Simulation summary

crystal	space group	system	functional	remark	result	measured
Ag₂AlF₅	-	thin (010)-oriented layer, ca. 14 Å thick, in the ordered crystal's own setting, outermost F sites occupied by Cl	PBEsol+D3	-	ionization energy 7.18 eV	-
Zn₈SSe₇	R3m	neutral Zn vacancy defect (Vac_Zn) (site 8 of 8), 48-atom supercell	r²SCAN+rVV10	doubtful: the moment doesn't fit the electron count, so bands are partly filled on this k-mesh	cell spin magnetic moment 0.879 μ_B; largest local spin magnetic moment μ_spin 0.130 μ_B	-
SnO₂	Fd3̄m	-	rigid-ion Morse (force field)	-	cell volume per atom 15.1 Å^3/atom	SnO2 (P42/mnm): volume 11.92 Å³/atom (diffraction)
Ir₂RhCo₃	P3m1	-	SOGGA	doubtful: it includes the strain energy of another functional's geometry	heat of formation 0.09 eV/atom	-